We ran r2SCAN on Li2La4Pd3Pt3 (space group I4/mmm) and found that its crystallographic density Dx is 9.645 g/cm^3, its mean NN distance is 2.918 Å, its lattice constant a is 5.014 Å, its lattice constant c is 20.19 Å and its mean Li-site bond distance (CN = 14) is 3.093 Å. When K2PbSTe (space group P21/m, No. 11) (applied [100]–[010] shear of +3.6%) is calculated with PBEsol, the E_strained − E_unstrained is 0.520 meV per atom and the shearing stress is 0.122 GPa. When MnZn3Te4 (space group P-42m) is calculated with HISS, the calculated band gap is 2.63 eV. We ran HSEsol on MgNbPt2 (space group P4/mmm) and found that its second-order elastic constant C44 is 128.3 GPa, its Voigt-Reuss-Hill Poisson ratio ν_VRH is 0.260, its longitudinal wave speed cL in a polycrystal is 4.900 km s⁻¹, its aggregate shear-wave velocity VS is 2.790 km s⁻¹ and its elastic-constant Debye temperature TD is 371.1 K. When Zr2InSn (space group P4/mmm) is calculated with r2SCAN, the DOS near EF (about ±0.2 eV) is 0.484 states/eV per atom, the Fermi-surface average of vF is 5.617 10⁵ m/s, the free-carrier plasma energy averaged over all directions is 4.855 eV, the ħω_p,ab is 5.424 eV, the bulk resistivity × MFP, directional mean is 13.77 10⁻¹⁶ Ω m² and the basal-plane ρλ is 11.48 10⁻¹⁶ Ω m². We ran HSE12+SOC on BaSrAgZn (space group R3m) and found that its cell volume per atom is 39.4 A^3/atom. We ran HSE12s on anti-ThCr2Si2-type La2BiO2 (applied [001]–[100] shear of +3.38%) (remark: without LO-TO splitting) and found that its ω_max(Γ) is 448 cm⁻¹. We ran HSE06 on cubic potassium tantalum oxide (-1.2% uniaxial deformation along [001]) and found that its calculated band gap is 3.56 eV. In experiments on unstrained KTaO3 (Pm-3m), the band gap is 3.4 eV. We ran PBEsol on Cr6AlGe (space group Pm-3, No. 200) and found that its E_form is -0.13 eV per atom. When HgCd2Zn3Te6 (space group P3m1, No. 156) is calculated with rVV10, the cell volume per atom is 33.3 A^3/atom. We ran PET-MAD-S 1.6 (machine-learned potential) on CaHfIrAl (space group F-43m, No. 216) and found that its E_form is -0.45 eV per atom. When Sc3CuO6 (space group P-1) is calculated with PBEsol (remark: doubtful), the orientationally averaged effective hole mass (harmonic average) is 1.218 m₀. When Hf3TiRh2 (space group P4mm) is calculated with r²SCAN+SOC, the DOS near EF (about ±0.2 eV) is 0.647 states/eV per atom. We ran PBEsol on LiHfIrGe (space group F-43m) (on the lattice of LiHfIrSi) (remark: without LO-TO splitting) and found that its ω_max(Γ) is 415 cm⁻¹. When Au5Ge (space group C2/m) is calculated with PBEsol, the cell volume per atom is 17.2 A^3/atom. We ran HSE06 on SrEuPt2Ge6 (space group Amm2, No. 38) and found that its E_form is -0.68 eV per atom. We ran GFN1-xTB (tight binding) on GeSi3C4 (space group P-4m2) (-1.5% uniaxial strain along [001]) and found that its E_strained − E_unstrained is 1.892 meV per atom and its applied uniaxial stress (σ > 0 for tension) is -3.485 GPa. We ran PBEsol on TaCu3 (space group Fm-3m, No. 225) and found that its Voigt-Reuss-Hill Poisson ratio ν_VRH is 0.378. When TaWCo4 (space group Cmmm, No. 65) is calculated with r2SCAN (remark: doubtful: it relaxed to a cell whose proportions differ from the given one's by over 8%), the cell volume per atom is 12.9 A^3/atom. We ran HSE06 on Ti2CuAl3 (space group R-3m, No. 166) (+1.5% equibiaxial strain in (11-20)) and found that its calculated band gap is 0.00 eV. When AgInSTe (space group Cc, No. 9) is calculated with r²SCAN+rVV10 (remark: doubtful: it includes the strain energy of another functional's geometry), the E_form is -0.44 eV per atom. We ran r²SCAN+rVV10 on SnCdTe2 (space group P3m1, No. 156) (remark: without LO-TO splitting) and found that its ω_max(Γ) is 175 cm⁻¹. We ran HSE06 on Fr2CuAgTiSe4 (space group C222) and found that its min. optical phonon freq. at Γ (imag. as negative) is 17.75 cm⁻¹. When CdZn3Se3Te (space group P3m1, No. 156) is calculated with PBEsol, the second-order elastic constant C13 is 35.19 GPa, the second-order elastic constant C33 is 107.9 GPa, the second-order elastic constant C44 is 18.68 GPa, the Voigt-Reuss-Hill Poisson ratio ν_VRH is 0.324, the longitudinal wave speed cL in a polycrystal is 3.935 km s⁻¹ and the aggregate shear-wave velocity VS is 2.009 km s⁻¹. When Fe3Ge (space group Pm-3m) (-0.8% biaxial strain in the (001) plane) is calculated with mBEEF, the cell volume per atom is 11.9 A^3/atom. Experimentally, unstrained Fe3Ge (P63/mmc) has a volume of 12.21 Å³/atom (diffraction). We ran LAK on FeNi2MgN (space group P4/mmm, No. 123) and found that its DOS near EF (about ±0.2 eV) is 0.409 states/eV per atom, its spin polarization near EF is -37.85 % and its largest local spin magnetic moment μ_spin is 2.761 Bohr magnetons. When CdSnGeZnS4 (space group Pm, No. 6) is calculated with PBEsol, the bulk modulus K is 30 GPa. When HfZr3Pd2 (space group P4mm, No. 99) is calculated with PBEsol (remark: without LO-TO splitting), the ω_max(Γ) is 225 cm⁻¹. When RuCo2Ag (space group P3m1, No. 156) (P = 6 GPa) is calculated with PBEsol, the min. optical phonon freq. at Γ (imag. as negative) is 73.40 cm⁻¹. We ran r²SCAN+D3(BJ)-ATM on SrHfO3 (space group R-3) and found that its cell volume per atom is 14.7 A^3/atom. When Li2BaSrP2 (space group P-3m1, No. 164) is calculated with SevenNet-l3i5 (machine-learned potential), the min. optical phonon freq. at Γ (imag. as negative) is 70.50 cm⁻¹. We ran HSE06 on Fr2CuAgO4 (space group Amm2, No. 38) and found that its calculated band gap is 2.89 eV.